DFT results

Q: What does rev-vdW-DF2 give for a 2D sheet of rhombohedral dithallium oxide (R-3m, #166) (number of layers: 3)?
A: The theoretical smallest direct gap is 0.862 eV.

Q: What does HSE06 give for a 2D sheet of monoclinic BiSbTe3 (P2/m, #10) (1-layer slab)?
A: The theoretical smallest direct gap is 1.372 eV.

Q: What does PBEsol+D3(BJ) give for a 2D sheet of rhombohedral antimony tritelluride (R-3m, #166) (number of layers: 3)?
A: The theoretical smallest direct gap is 0.253 eV.

Task: estimate the PBEsol result for the (0001) surface of β-Si3N4 (P63/m) (5.9 Å film).
Answer: theoretical smallest direct gap 2.249 eV
Measurements on bulk Si3N4 (c (cubic), Fd-3m) find a band gap of 4.8 eV.

Q: What does PBEsol give for wurtzite boron monophosphide?
A: The theoretical smallest direct gap is 2.686 eV.
As measured, BP (F-43m) has a smallest direct gap of 4.25 eV (film, photo- and electroreflectance).

Q: What does PBE+D3 give for orthorhombic Rb2Se3 (Cmc21, #36)?
A: The theoretical smallest direct gap is 0.900 eV.

Q: What does r²SCAN give for the (100) surface of Ga3PSb2 (Imm2) (6.2 Å film)?
A: The theoretical smallest direct gap is 0.810 eV.

Q: What does HSE06@PBE give for tetragonal tin(IV) oxide (I-42d, #122)?
A: The theoretical smallest direct gap is 3.786 eV.
Experimentally, SnO2 (P42/mnm) has a band gap of 3.6 eV (n-type).

Task: estimate the LDA result for a sheet of AlSe (C2/m) (3 layers).
Answer: theoretical smallest direct gap 2.092 eV

Q: What does vdW-DF-cx give for the (11-20) surface of AlBNSb (P3m1) (6.8 Å film)?
A: The theoretical smallest direct gap is 0.353 eV.

Task: estimate the vdW-DF-cx result for an α-cristobalite silicon(IV) oxide(0 0 1) slab (5.3 Å slab).
Answer: theoretical smallest direct gap 3.280 eV
Experimentally, bulk SiO2 (P42/mnm) has an optical gap of 8.75 eV (single crystal, 290 K, optical absorption threshold).

Q: What does LDA give for trigonal ordered ZnS0.5Se0.5 (P3m1, #156)?
A: The theoretical smallest direct gap is 1.375 eV.